DFT results

We ran PBEsol on NbTi3O8 (C2/m) and found that its cell parameter a is 9.314 Å, its lattice constant b is 5.925 Å, its unit-cell edge length c is 4.657 Å, its crystallographic density Dx is 4.711 g/cm3, its average nearest-neighbor distance ⟨dNN⟩ is 1.966 Å and its ∠(a, c) of the conventional cell is 90.45 degrees.

We ran PBEsol on monoclinic Ni2Pt2GeSi3 (Pm) (-1.6% isotropic strain within the (001) plane) and found that its cell parameter a is 5.298 Å, its lattice constant b is 3.419 Å, its unit-cell edge length c is 5.950 Å, its crystallographic density Dx is 10.24 g/cm3, its average nearest-neighbor distance ⟨dNN⟩ is 2.322 Å and its min. Ge–1NN distance is 2.352 Å.

We ran PBEsol on monoclinic Al4Cu3LiO8 (C2) (-1.5% isotropic strain within the (010) plane) and found that its cell parameter a is 7.337 Å, its lattice constant b is 7.697 Å, its unit-cell edge length c is 6.298 Å, its crystallographic density Dx is 4.048 g/cm3, its average nearest-neighbor distance ⟨dNN⟩ is 1.797 Å and its min. Cu–1NN distance is 1.881 Å.

We ran PBEsol on LuRe6Sn6 (P6/mmm) (+1.2% biaxial strain in the (0001) plane) and found that its cell parameter a is 5.529 Å, its unit-cell edge length c is 9.192 Å, its crystallographic density Dx is 13.68 g/cm3, its average nearest-neighbor distance ⟨dNN⟩ is 2.825 Å, its min. Lu–1NN distance is 3.147 Å and its distance from lutetium to the furthest atom in its first coordination sphere is 3.577 Å.

When Zn5S4Se (R3m) (-2% uniaxial strain along [0001]) is calculated with PBEsol, the cell parameter a is 3.845 Å, the unit-cell edge length c is 46.05 Å, the crystallographic density Dx is 4.512 g/cm3, the average nearest-neighbor distance ⟨dNN⟩ is 2.317 Å, the min. Se–1NN distance is 2.389 Å and the distance from selenium to the furthest atom in its first coordination sphere is 2.417 Å.

When monoclinic Al6Cu4CoIr (P2/m) (at a pressure of 8 GPa) is calculated with PBEsol, the cell parameter a is 4.821 Å, the lattice constant b is 4.629 Å, the unit-cell edge length c is 6.916 Å, the crystallographic density Dx is 7.181 g/cm3, the average nearest-neighbor distance ⟨dNN⟩ is 2.445 Å and the min. Cu–1NN distance is 2.307 Å.

We ran PBEsol on rhombohedral ordered Sn0.125Si0.875 (R3) (at a pressure of 1.5 GPa) and found that its cell parameter a is 9.598 Å, its unit-cell edge length c is 5.670 Å, its crystallographic density Dx is 3.473 g/cm3, its average nearest-neighbor distance ⟨dNN⟩ is 2.371 Å, its min. Si–1NN distance is 2.328 Å and its distance from silicon to the furthest atom in its first coordination sphere is 2.806 Å.

We ran r2SCAN on alpha-CoSO4 (-1.2% isotropic strain within the (100) plane) and found that its cell parameter a is 5.223 Å, its lattice constant b is 7.765 Å, its unit-cell edge length c is 6.421 Å, its crystallographic density Dx is 3.953 g/cm3, its average nearest-neighbor distance ⟨dNN⟩ is 1.559 Å and its min. S–1NN distance is 1.458 Å. As measured, CoSO4 (Cmcm) has a = 5.198 Å (298 K, powder X-ray diffraction, on the paper's own axes). As measured, unstrained CoSO4 (low-temperature orthorhombic, NiSO4 type, Cmcm) has a density of 3.87 g/cm³ (powder, 298 K).

We ran PBE on K3Au3Sb2 (R-3m) (-0.75% uniaxial strain along [0001]) and found that its cell parameter a is 6.398 Å, its unit-cell edge length c is 21.57 Å, its crystallographic density Dx is 6.201 g/cm3, its average nearest-neighbor distance ⟨dNN⟩ is 3.059 Å, its min. Au–1NN distance is 2.693 Å and its distance from gold to the furthest atom in its first coordination sphere is 2.693 Å. Experiment gives unstrained K3Au3Sb2 (R-3m) a = 6.198, c = 21.52 Å (diffraction).

We ran PBE on orthorhombic Ni3Dy2Si5 (Ibam) and found that its cell parameter a is 9.576 Å, its lattice constant b is 11.13 Å and its unit-cell edge length c is 5.637 Å. Experiment gives it a = 9.527, b = 11.058, c = 5.615 Å (polycrystal, 15 K, neutron powder diffraction just above the Néel point, on the paper's own axes).

We ran PBEsol on RuCoNi2Si8 (R3m) (at 8 GPa) and found that its cell parameter a is 3.750 Å, its unit-cell edge length c is 37.62 Å, its crystallographic density Dx is 5.459 g/cm3, its average nearest-neighbor distance ⟨dNN⟩ is 2.281 Å, its min. Ru–1NN distance is 2.348 Å and its distance from ruthenium to the furthest atom in its first coordination sphere is 2.474 Å.

We ran PBE on orthorhombic ordered Si0.5Ge0.5 (Pmma) and found that its cell parameter a is 3.972 Å, its lattice constant b is 3.967 Å, its unit-cell edge length c is 11.22 Å, its crystallographic density Dx is 3.783 g/cm3, its average nearest-neighbor distance ⟨dNN⟩ is 2.420 Å and its shortest interatomic distance involving Si is 2.393 Å.